According to r²SCANh, CuSi2P3 (Cm) has a cell volume per atom of 17.8 Å³ per atom.
At the MACE-MPA-0 (machine-learned potential) level, KNa3H2O2Cl2 (Pm) shows a cell volume per atom of 17.5 Å³ per atom.
At the DFT (PBEsol) level, Mg5ZnTe6 (P31m) shows a cell volume per atom of 32.5 Å³ per atom.
At the DFT (PBEsol) level, rhombohedral Sr4TeSe3 (R-3m) shows a cell volume per atom of 31.2 Å³ per atom.
According to HSEsol, L12 PtNi3 (Pm-3m) (remark: doubtful: the run may have ended in a false, metastable or unconverged electronic or spin state) has a cell volume per atom of 12.0 Å³ per atom.
At the rev-vdW-DF2 level, cubic LuNbAl4 (F-43m) shows a cell volume per atom of 17.3 Å³ per atom.
According to WC, hcp Al (P63/mmc) has a cell volume per atom of 16.4 Å³ per atom. In the lab, Al (Fm-3m) shows a volume of 16.60 Å³/atom (diffraction).
At the r2SCAN meta-GGA level, rhombohedral Y2Cu3Si (R-3m) shows a cell volume per atom of 16.7 Å³ per atom.
At the MACE-MPA-0 (machine-learned potential) level, orthorhombic Sr2CuRuFe2Si4 (C222) shows a cell volume per atom of 17.7 Å³ per atom.
According to PET-MAD-S 1.6 (machine-learned potential), monoclinic GaAl3 (C2/m) has a cell volume per atom of 16.1 Å³ per atom.
According to r²SCAN+D3(BJ), trigonal W3MoS5Se3 (P3m1) (-0.8% uniaxial strain along [11-20]) has a cell volume per atom of 18.8 Å³ per atom.
According to HSE06 hybrid DFT, trigonal HgZn3STe3 (P3m1) has a cell volume per atom of 28.2 Å³ per atom.